DFT results

Ba2HfTiS6 [P21/c] by r²SCAN+rVV10 => bulk modulus 83 GPa
Ba$_{2}$Mn$_{2}$OSe$_{2}$F$_{2}$ [I4/mmm, no. 139] by DFT (r2SCAN) => bulk modulus 65 GPa
calcium tin oxide CaSnO$_{3}$ [Pnma, no. 62] by DFT (r2SCAN) => bulk modulus 166 GPa [measured: bulk modulus = 163 GPa (high-pressure diffraction)]
cadmium iron indium oxide CdFeInO$_{4}$ [Imma, no. 74] by r²SCAN+U => bulk modulus 156 GPa
bismuth selenide Bi$_{2}$Se$_{3}$ [Fddd, no. 70] by r²SCAN+rVV10 => bulk modulus 29 GPa [measured: Bi2Se3 (R-3m): bulk modulus = 32.9 GPa (powder, equation-of-state fit)]
magnesium iron technetium oxide Mg$_{2}$Fe$_{2}$Tc$_{2}$O$_{9}$ [P$\bar{3}$c1, no. 165] by DFT (r2SCAN) => bulk modulus 193 GPa
ZrRh4Ir [P4/mmm] by DFT (r2SCAN) => bulk modulus 257 GPa
BaNiS2 [Cmcm] by r²SCAN+rVV10 => bulk modulus 52 GPa
LaY$_{2}$PdAl$_{3}$Si$_{2}$ [Amm2, no. 38] by DFT (r2SCAN) => bulk modulus 91 GPa
Fe3Co3Rh2 [Amm2] by DFT (r2SCAN) => bulk modulus 203 GPa
gallium bismuth antimonide Ga$_{4}$Bi$_{3}$Sb [P$\bar{4}$3m, no. 215] by r²SCAN+rVV10 => bulk modulus 47 GPa
La$_{2}$Zr$_{2}$O$_{7}$ pyrochlore by DFT (r2SCAN) => bulk modulus 170 GPa [measured: bulk modulus = 168 GPa (powder, synchrotron XRD in a diamond anvil cell)]
Y$_{2}$ScO$_{3}$N [R3m, no. 160] by DFT (r2SCAN) => bulk modulus 165 GPa
iron titanium oxide Fe$_{3}$TiO$_{6}$ [P1, no. 1] by r²SCAN+U => bulk modulus 201 GPa
thorium manganese antimonide ThMn$_{4}$Sb$_{12}$ [Im$\bar{3}$, no. 204] by DFT (r2SCAN) => bulk modulus 45 GPa
vanadium chromium gallium nitride V$_{5}$CrGa$_{3}$N$_{3}$ [C2/m, no. 12] by DFT (r2SCAN) => bulk modulus 156 GPa
sodium lithium magnesium sulfide NaLiMg$_{3}$S$_{4}$ [P3m1, no. 156] by r²SCAN+rVV10 => bulk modulus 50 GPa
rubidium iron titanium fluoride RbFe$_{5}$Ti$_{5}$F$_{36}$ [P2/m, no. 10] by r²SCAN+U => bulk modulus 12 GPa
CaCuSeF [P4/nmm] by DFT (r2SCAN) => bulk modulus 74 GPa
Fe-Co-Al compound FeCoAl$_{2}$ [P2/m, no. 10] by DFT (r2SCAN) => bulk modulus 148 GPa
MgCu2As2 [P-3m1] by r²SCAN+rVV10 => bulk modulus 84 GPa
Hf-Ta-W compound HfTaW$_{2}$ [R3m, no. 160] by DFT (r2SCAN) => bulk modulus 224 GPa
potassium niobium selenide KNbSe$_{2}$ [P2$_{1}$/m, no. 11] by r²SCAN+rVV10 => bulk modulus 60 GPa
AgMg2InTe4 [I-4] by r²SCAN+rVV10 => bulk modulus 41 GPa
molybdenum carbide Mo$_{3}$C$_{2}$ [Pmn2$_{1}$, no. 31], no spin by DFT (r2SCAN) => bulk modulus 311 GPa
sodium copper oxide NaCuO$_{2}$ [C2/m, no. 12] by r²SCAN+U => bulk modulus 73 GPa
titanium molybdenum selenide TiMo$_{6}$Se$_{8}$ [R$\bar{3}$, no. 148] by DFT (r2SCAN) => bulk modulus 70 GPa
hafnium titanium manganese boride HfTi$_{7}$MnB$_{18}$ [C2, no. 5] by DFT (r2SCAN) => bulk modulus 248 GPa
NbMn3Ni5 [R3] by DFT (r2SCAN) => bulk modulus 163 GPa
B2 TiCo [Pm-3m], no spin by DFT (r2SCAN) => bulk modulus 195 GPa [measured: TiCo (Pm-3m): bulk modulus = 154 GPa]
Fe2Ti8O19 [Amm2] by r²SCAN+U => bulk modulus 178 GPa
Mn$_{2}$Fe$_{2}$Rh$_{2}$AlB$_{2}$ [Cmmm, no. 65] by DFT (r2SCAN) => bulk modulus 214 GPa